With r2SCAN+rVV10, we obtain for ilmenite-type CaSnO$_{3}$ (+2.25% shear strain between [1-100] and [11-20]) a median energy of the optical transitions of 9.612 eV, an energy relative to the unstrained cell of 1.322 meV/atom and a shear stress of 1.427 GPa.
With rev-vdW-DF2, we obtain for SbB$_{2}$NAs$_{2}$ (space group No. 44) (at 3 GPa) a volume of 15 Å³ per atom.
Experimentally, BeO (P63mc) has a band gap of 10.6 eV (wurtzite). With DFT (r2SCAN), we obtain for wurtzite BeO (space group No. 186) a theoretical smallest direct gap of 8.523 eV.
Calculations on RhNiCu$_{3}$Al$_{5}$ (space group No. 99) (-2% biaxial strain in the (100) plane) with SevenNet-0 (machine-learned potential) yield a volume of 13 Å³ per atom.
Calculations on Ga$_{3}$P$_{2}$As (space group No. 71) with DFT-PBEsol yield a volume of 17 Å³ per atom.
With DFT-PBEsol, we obtain for Pb$_{2}$La$_{2}$ZnW$_{2}$O$_{12}$ (space group No. 148) a volume of 13 Å³ per atom.
With DFT (r2SCAN), we obtain for Be$_{2}$Si$_{2}$P$_{3}$Sb (space group No. 5) an energy of formation of -0.3 eV per atom.
Calculations on C$_{5}$H$_{8}$NO$_{3}$PSe (space group No. 14) with HSE06+D3 yield a mean distance from the Se site to its 2 nearest neighbours of 2.179 Å.
With hybrid DFT (HSE06), we obtain for PtBiS (space group No. 198) a theoretical band gap of 0.0 eV.
Calculations on TiRuSi (space group Pnma) (-1.5% biaxial strain in the (001) plane) with mBEEF yield a density of states within about 0.4 eV of the Fermi level of 0.448 states/eV per atom.
With revTPSS, we obtain for zeta′-Au$_{5}$Sn (+4.5% shear strain between [0001] and [1-100]) a density of states within about 0.2 eV of the Fermi level of 0.272 states/eV per atom and a shear stress of 1.768 GPa.
Calculations on Hg$_{3}$Zn$_{2}$Se$_{2}$Te$_{3}$ (space group No. 44) with PET-OMat-S (machine-learned potential) yield a lowest optical phonon at the zone centre (negative if imaginary) of 16.58 cm⁻¹.